SiO2 (space group P21) by GGA-PBEsol -> volume 15.4 A^3/atom [experimental value: SiO2 (P3121): volume = 12.58 Å³/atom (diffraction)]
Cs3CrO8 (space group I-42m) by LDA+U -> volume 16.5 A^3/atom
Zr6CO2 (space group P-31m) by r2SCAN+rVV10 -> volume 16.1 A^3/atom
B2 VRu (space group Pm-3m), at 8 GPa by BLYP -> volume 13.7 A^3/atom [experimental value: VRu (Pm-3m) at ambient pressure: volume = 13.50 Å³/atom (diffraction)]
Hg2Cd4SeSTe4 (space group C222) by Stillinger-Weber (force field) -> volume 31.2 A^3/atom
CoPtFe5 (space group R3m) by GGA-PBEsol -> volume 12.0 A^3/atom
Ni3CoMn2 (space group Cmmm) by MEAM (force field) -> volume 11.4 A^3/atom
Zn3NiY2 (space group Pmm2) by MACE-MPA-0 (machine-learned potential) -> volume 19.8 A^3/atom
LaAgAuGa2 (space group P4/nmm) by HSE -> volume 21.2 A^3/atom
PbFe2Si (space group P4/mmm) by r²SCAN (remark: doubtful) -> volume 15.8 A^3/atom
Al4Ni (space group I4/m), (001) biaxial strain, ε = +2.4% by PET-OMat-S (machine-learned potential) -> volume 14.9 A^3/atom
SnHf3 (space group P6_3/mmc) by GGA-PBEsol -> volume 20.9 A^3/atom